Calculated properties

Compound; Symmetry; System; Theory; Calculated lowest direct bandgap [eV]; expt.
MgZn4O5; C2/m; -0.5% biaxial strain in the (001) plane; r²SCAN0; 4.811; Zn0.8Mg0.2O (alloy, Fm-3m): smallest direct gap 4.73 eV (film, abstract says band gap)